First-principles data

At the MN15 level, HfNH (F-43m, no. 216) shows a computed bandgap energy of 4.61 eV.

At the DFT (PBEsol) level, AgCuInGaTe4 (I-4, no. 82) (remark: without LO-TO splitting) shows an ω_max(Γ) of 199 cm^-1.

According to HSE06 hybrid DFT, AlB4N5 (I-4m2, no. 119) (-1% uniaxial strain parallel to [110]) has a computed direct gap E_g,dir of 5.113 eV.

Measurements on LaVO4 (monoclinic monazite, P21/c) at ambient pressure find a highest zone-centre phonon of 874.1 cm⁻¹ (powder, 300 K, Raman spectroscopy). At the r2SCAN meta-GGA level, tetragonal LaVO4 (pressure: 3 GPa) (remark: without LO-TO splitting) shows an ω_max(Γ) of 901 cm^-1.